Computed values

Q: What does PBEsol give for SrPb5Se6 in C2/m, monoclinic?
A: The shear modulus (VRH average) is 28.13 GPa, the Young's modulus E in the Hill approximation is 71.55 GPa, the Voigt-Reuss-Hill Poisson ratio ν_VRH is 0.272, the polycrystalline longitudinal sound velocity is 3.415 km s⁻¹ and the polycrystalline shear wave velocity is 1.912 km s⁻¹.

Task: estimate the MACE-MPA-0 (machine-learned potential) result for SbAuNiSn in P3m1, trigonal.
Answer: shear modulus (VRH average) 31.25 GPa, Young's modulus E in the Hill approximation 83.82 GPa, elastic stiffness coefficient c11 127.2 GPa, elastic stiffness coefficient c12 75.25 GPa, elastic stiffness coefficient c13 58.06 GPa and elastic stiffness coefficient c33 153.8 GPa

Task: estimate the PET-MAD-S 1.6+D3(BJ) (machine-learned potential) result for MgZn2CdTeSSe2 in Pm, monoclinic.
Answer: shear modulus (VRH average) 21.43 GPa, Young's modulus E in the Hill approximation 56.84 GPa, ω_max(Γ) of the simulation cell 314.6 1/cm, E_mix (ref. MgZn2CdS2Se2 and MgZn2CdTe2Se2, both Pm) 18.99 meV atom⁻¹, Voigt-Reuss-Hill Poisson ratio ν_VRH 0.326 and polycrystalline longitudinal sound velocity 4.154 km s⁻¹

Q: What does PET-OMAD-S (machine-learned potential) give for SrPd3PtAg in R3m, rhombohedral?
A: The shear modulus (VRH average) is 47.15 GPa, the Young's modulus E in the Hill approximation is 125.6 GPa, the ω_max(Γ) of the simulation cell is 268.5 1/cm, the E_mix (ref. SrPd4Ag and SrPt4Ag, both F-43m) is -3.593 meV atom⁻¹, the Voigt-Reuss-Hill Poisson ratio ν_VRH is 0.332 and the polycrystalline longitudinal sound velocity is 4.130 km s⁻¹.

Task: estimate the PET-OMAD-S (machine-learned potential) result for Ta3NbHf2C6 in P3m1, trigonal.
Answer: shear modulus (VRH average) 165.6 GPa, Young's modulus E in the Hill approximation 413.9 GPa, elastic stiffness coefficient c11 485.5 GPa, elastic stiffness coefficient c12 151.4 GPa, elastic stiffness coefficient c13 191.7 GPa and elastic stiffness coefficient c33 441.1 GPa

Q: What does PBEsol give for InGaAl2Sb4 in Amm2, orthorhombic?
A: The shear modulus (VRH average) is 26.66 GPa, the Young's modulus E in the Hill approximation is 67.87 GPa, the Voigt-Reuss-Hill Poisson ratio ν_VRH is 0.273, the empirically predicted hardness HV is 4.026 GPa, the polycrystalline longitudinal sound velocity is 4.145 km s⁻¹ and the polycrystalline shear wave velocity is 2.317 km s⁻¹.

Task: estimate the MACE-MPA-0 (machine-learned potential) result for Nb4Rh4Sn3Sb in P-43m, cubic.
Answer: shear modulus (VRH average) 61.20 GPa, Young's modulus E in the Hill approximation 164.5 GPa, elastic stiffness coefficient c11 241.9 GPa, elastic stiffness coefficient c12 143.3 GPa, elastic stiffness coefficient c44 70.67 GPa and Voigt-Reuss-Hill Poisson ratio ν_VRH 0.344

Q: What does PET-OMAD-S (machine-learned potential) give for Sr2CaS3 in P-3m1?
A: The shear modulus (VRH average) is 34.11 GPa, the Young's modulus E in the Hill approximation is 84.74 GPa, the elastic stiffness coefficient c11 is 96.91 GPa, the elastic stiffness coefficient c12 is 29.77 GPa, the elastic stiffness coefficient c13 is 37.39 GPa and the elastic stiffness coefficient c33 is 90.02 GPa.

Task: estimate the SevenNet-l3i5 (machine-learned potential) result for Mg2GeO4 in Imma, orthorhombic.
Answer: shear modulus (VRH average) 84.86 GPa, Young's modulus E in the Hill approximation 211.7 GPa, Voigt-Reuss-Hill Poisson ratio ν_VRH 0.247, polycrystalline longitudinal sound velocity 7.823 km s⁻¹, polycrystalline shear wave velocity 4.534 km s⁻¹ and θD from elastic constants 681.0 K
When Mg2GeO4 (Pnma) is measured, the longitudinal speed of sound is 7.4 km/s (polycrystal, 98.3% dense, 293 K, ultrasonic). When Mg2GeO4 (olivine structure, Pnma) is measured, the transverse speed of sound is 4.16 km/s (polycrystal, bulk density 4.038 g/cm3). When Mg2GeO4 (spinel, Fd-3m) is measured, the shear modulus is 110 GPa (single crystal, 298 K).

Q: What does PET-OMat-S (machine-learned potential) give for MgPtPd2 in P4/mmm, tetragonal?
A: The shear modulus (VRH average) is 42.24 GPa, the Young's modulus E in the Hill approximation is 115.3 GPa, the elastic stiffness coefficient c11 is 166.4 GPa, the elastic stiffness coefficient c12 is 123.3 GPa, the elastic stiffness coefficient c13 is 133.4 GPa and the elastic stiffness coefficient c33 is 174.8 GPa.

Q: What does PBEsol give for K3Bi3Te2SSe3 in Cm, monoclinic?
A: The shear modulus (VRH average) is 18.19 GPa, the Young's modulus E in the Hill approximation is 45.78 GPa, the ω_max(Γ) of the simulation cell is 193.9 1/cm, the E_mix (ref. KBiSSe and KBiTeSe, both R3m) is 15.39 meV atom⁻¹, the Voigt-Reuss-Hill Poisson ratio ν_VRH is 0.259 and the polycrystalline longitudinal sound velocity is 3.157 km s⁻¹.

Task: estimate the PBEsol result for Ba2BiNbO6 in C2/m, monoclinic.
Answer: shear modulus (VRH average) 43.70 GPa, Young's modulus E in the Hill approximation 118.1 GPa, Voigt-Reuss-Hill Poisson ratio ν_VRH 0.351, polycrystalline longitudinal sound velocity 5.142 km s⁻¹ and polycrystalline shear wave velocity 2.462 km s⁻¹

Task: estimate the r²SCAN result for scheelite-type ScVO4 in I41/a, tetragonal.
Answer: shear modulus (VRH average) 52.18 GPa, Young's modulus E in the Hill approximation 142.3 GPa, elastic stiffness coefficient c11 309.6 GPa, elastic stiffness coefficient c12 147.3 GPa and elastic stiffness coefficient c13 110.7 GPa

Task: estimate the GFN1-xTB (tight binding) result for ordered AlP0.75As0.25 in Amm2, orthorhombic.
Answer: shear modulus (VRH average) 35.64 GPa, Young's modulus E in the Hill approximation 91.36 GPa, Voigt-Reuss-Hill Poisson ratio ν_VRH 0.282, empirically predicted hardness HV 5.382 GPa, polycrystalline longitudinal sound velocity 6.625 km s⁻¹ and polycrystalline shear wave velocity 3.652 km s⁻¹

Task: estimate the r²SCAN+rVV10 result for ordered ZrS1.5Te0.5 in Pmn21, orthorhombic.
Answer: shear modulus (VRH average) 17.04 GPa, Young's modulus E in the Hill approximation 42.90 GPa and Voigt-Reuss-Hill Poisson ratio ν_VRH 0.259

Task: estimate the PET-MAD-S 1.6 (machine-learned potential) result for Rb2Na2SeTe in P4mm, tetragonal.
Answer: shear modulus (VRH average) 10.89 GPa, Young's modulus E in the Hill approximation 27.55 GPa, elastic stiffness coefficient c11 38.53 GPa, elastic stiffness coefficient c12 5.88 GPa, elastic stiffness coefficient c13 14.51 GPa and elastic stiffness coefficient c33 28.72 GPa

Q: What does MACE-MPA-0 (machine-learned potential) give for MgScHf in P4/nmm, tetragonal?
A: The shear modulus (VRH average) is 33.16 GPa, the Young's modulus E in the Hill approximation is 82.25 GPa, the elastic stiffness coefficient c11 is 118.4 GPa, the elastic stiffness coefficient c12 is 9.58 GPa, the elastic stiffness coefficient c13 is 39.66 GPa and the elastic stiffness coefficient c33 is 65.56 GPa.

Q: What does PBEsol give for RbK2Ag3Sb2 in R-3m?
A: The shear modulus (VRH average) is 11.95 GPa, the Young's modulus E in the Hill approximation is 30.34 GPa, the elastic stiffness coefficient c11 is 38.77 GPa, the elastic stiffness coefficient c12 is 12.96 GPa, the elastic stiffness coefficient c13 is 13.80 GPa and the elastic stiffness coefficient c33 is 38.87 GPa.

Q: What does MACE-MPA-0 (machine-learned potential) give for Ni6Ga4MgAl in I4/mmm, tetragonal?
A: The shear modulus (VRH average) is 42.56 GPa, the Young's modulus E in the Hill approximation is 116.2 GPa, the elastic stiffness coefficient c11 is 232.3 GPa, the elastic stiffness coefficient c12 is 67.28 GPa, the elastic stiffness coefficient c13 is 130.4 GPa and the elastic stiffness coefficient c33 is 169.4 GPa.

Q: What does SevenNet-0 (machine-learned potential) give for NaSrCdBi in F-43m?
A: The shear modulus (VRH average) is 3.67 GPa, the Young's modulus E in the Hill approximation is 10.49 GPa, the elastic stiffness coefficient c11 is 26.66 GPa, the elastic stiffness coefficient c12 is 23.60 GPa, the elastic stiffness coefficient c44 is 6.50 GPa and the Voigt-Reuss-Hill Poisson ratio ν_VRH is 0.429.

Task: estimate the PBEsol result for BaVZnF6 in P312, trigonal.
Answer: shear modulus (VRH average) 17.54 GPa, Young's modulus E in the Hill approximation 48.30 GPa, elastic stiffness coefficient c11 89.16 GPa, elastic stiffness coefficient c12 61.71 GPa, elastic stiffness coefficient c13 53.42 GPa and elastic stiffness coefficient c33 77.89 GPa

Q: What does MACE-MPA-0 (machine-learned potential) give for Mn2Fe4AlSn5 in Immm?
A: The shear modulus (VRH average) is 49.29 GPa, the Young's modulus E in the Hill approximation is 125.4 GPa, the ω_max(Γ) of the simulation cell is 253.1 1/cm, the E_mix (ref. MnFe2Sn3 and MnFe2Al3, both Cmmm) is 23.39 meV atom⁻¹, the Voigt-Reuss-Hill Poisson ratio ν_VRH is 0.272 and the polycrystalline longitudinal sound velocity is 4.615 km s⁻¹.

Task: estimate the PBEsol result for Ca2PdO4 in Cmmm, orthorhombic.
Answer: shear modulus (VRH average) 55.16 GPa, Young's modulus E in the Hill approximation 140.7 GPa, Voigt-Reuss-Hill Poisson ratio ν_VRH 0.276, polycrystalline longitudinal sound velocity 6.506 km s⁻¹ and polycrystalline shear wave velocity 3.622 km s⁻¹

Task: estimate the PET-OMAD-S+D3(BJ) (machine-learned potential) result for ordered Mg0.2Cd0.8Se in I-4, tetragonal.
Answer: shear modulus (VRH average) 12.83 GPa, Young's modulus E in the Hill approximation 35.71 GPa, elastic stiffness coefficient c11 68.59 GPa, elastic stiffness coefficient c12 45.89 GPa, elastic stiffness coefficient c13 50.28 GPa and elastic stiffness coefficient c33 63.67 GPa